- CMgY3 [#221]: DFT-LDA volume per atom 23.3 Å3/atom
- ordered NaMgP0.5As0.5 [#99]: PET-OMAD-S (machine-learned potential) volume per atom 22.0 Å3/atom
- Mg2O7V2 [#12]: DFT-LDA volume per atom 11.8 Å3/atom [expt.: Mg2O7V2 (P-1): volume 12.13 Å³/atom (diffraction)]
- Nb4GeSn3 [P-43m]: HSE06 hybrid DFT volume per atom 29.2 Å3/atom
- BeHgMgS3 [#44]: r2SCAN meta-GGA volume per atom 20.6 Å3/atom
- AgCsMgSe2 [#67]: r2SCAN meta-GGA volume per atom 30.5 Å3/atom
- anatase TiO2 [I41/amd], +1.6% uniaxial strain along [001]: r2SCAN meta-GGA volume per atom 11.5 Å3/atom [expt.: unstrained TiO2 (I41/amd): volume 11.36 Å³/atom (diffraction)]
- HgPb2Sn2Te5 [Imm2]: DFT-LDA volume per atom 30.2 Å3/atom
- CsTl2BiF6 [R3]: DFT (PBEsol) (remark: doubtful: two programs disagree under PBEsol) volume per atom 22.4 Å3/atom
- InNTi3 [#221]: LAK volume per atom 15.2 Å3/atom
- Ni2CuGa [P4/mmm]: HSE06 hybrid DFT volume per atom 11.5 Å3/atom
- As2LaNi2Zn [#164]: r2SCAN+rVV10 volume per atom 16.7 Å3/atom
- Y4O [Pm-3m]: MACE-MPA-0 (machine-learned potential) volume per atom 24.8 Å3/atom
- Zn2Sn3O8 [C2/m]: DFT (PBEsol) volume per atom 12.4 Å3/atom
- Mg2HgZn2Te5 [R3m], at 1 GPa: r2SCAN+SOC volume per atom 31.2 Å3/atom
- FH2K3 [#139]: r2SCAN+D4 volume per atom 20.7 Å3/atom
- MgSc2In [Pmmm]: MS-B86bl volume per atom 23.1 Å3/atom
- CdGdGe2Pt [#119]: HSE06 hybrid DFT volume per atom 19.6 Å3/atom
- BiScSe3 [#11]: r2SCAN50 volume per atom 28.9 Å3/atom
- BiGeIn [#8]: HSE06 hybrid DFT volume per atom 25.8 Å3/atom
- BaSrZnTeO6 [F-43m]: r2SCAN0+SOC volume per atom 12.8 Å3/atom
- F4LaLu3S4 [#44]: r2SCAN meta-GGA volume per atom 16.9 Å3/atom
- AsCuIn2Se2 [#119]: DFT (PBEsol) volume per atom 25.4 Å3/atom
- Ti2WIn [P4/mmm], +2% uniaxial strain along [110]: PET-OMat-S (machine-learned potential) volume per atom 17.9 Å3/atom
- Hf2GeN [P63/mmc]: DFT-LDA volume per atom 14.6 Å3/atom
- Ag2CdSnS2Se2 [Fmm2]: r2SCAN meta-GGA volume per atom 26.2 Å3/atom
- chalcopyrite-type Sb2SnZn: r2SCAN meta-GGA volume per atom 31.6 Å3/atom
- K6O2S [#162], P = 6 GPa: DFT-LDA volume per atom 21.1 Å3/atom
- AgAl5 [#47]: MACE-MPA-0 (machine-learned potential) volume per atom 16.6 Å3/atom
- SrCaTiPtO6 [I-4]: r2SCAN0 volume per atom 11.5 Å3/atom
- CdZn3Se3Te [Pmm2]: DFT-LDA volume per atom 24.5 Å3/atom
- AgBr3Na2 [#71]: DFT (PBEsol) volume per atom 24.8 Å3/atom